DFT results

Crystal, Space group, System, Theory, Remark, Result, expt.
BaIrTe, P-6m2, -, DFT-r2SCAN, -, calculated density 8.798 g/cm³; average nearest-neighbor distance 2.927 Å; length of lattice vector a 4.508 Å; lattice parameter c 4.903 Å; average nearest-neighbor distance at the 3-coordinate Ir site 2.603 Å, -
tetragonal ZnCdO2, "P-4m2, #115", -, WC, -, calculated energy band gap 0.00 eV, -
orthorhombic Zn4ScCa, "Pmmm, #47", -, r2SCAN+D3(BJ), -, mean density of states in a window of roughly ±0.2 eV centred on E_F 0.490 states/eV per atom, -
rhombohedral Al3In4P4Sb3, "R3m, #160", -, PET-MAD-S 1.6 (machine-learned potential), -, B_0 58 GPa, -
orthorhombic PtLaCa, "Cmcm, #63", -, DFT-HSE06, without LO-TO splitting, ω_max(Γ) 173 1/cm, -
trigonal Al3GaN4, "P3m1, #156", uniaxially strained by -1.2% along [0001], DFT-HSE06, -, calculated energy band gap 4.85 eV, "Al0.75Ga0.25N (alloy, wurtzite, P63mc): band gap = 5.25 eV (film, 300 K, deep-UV photoluminescence)"
tetragonal TiPbO3, "P4mm, #99", +2.4% [100]/[001] shear strain, PET-OMat-S (machine-learned potential), doubtful: it relaxed to a cell whose proportions differ from the given one's by over 8%, energy difference ΔE with respect to the unstrained lattice 0.873 meV/atom; τ 0.829 GPa, -
monoclinic BiIn2SbS2, "Cm, #8", uniaxially strained by -1% along [010], rVV10, -, calculated energy band gap 0.56 eV, -
rhombohedral GeTe, -, uniaxially strained by +0.5% along [1-100], DFT-r2SCAN, -, "energy difference ΔE with respect to the unstrained lattice 0.142 meV/atom; uniaxial stress (+ tensile, − compressive) 0.319 GPa", -
Lu4Pt4AlGa, C2/m, -, DFT-HSE06, -, calculated energy band gap 0.00 eV, -
GaAl3P3Sb, Amm2, -, DFT-HSE06, -, calculated energy band gap 1.01 eV, -
hexagonal Al3PdZr3Si2, "P-62m, #189", -, PET-OMat-S (machine-learned potential), without LO-TO splitting, ω_max(Γ) 347 1/cm, -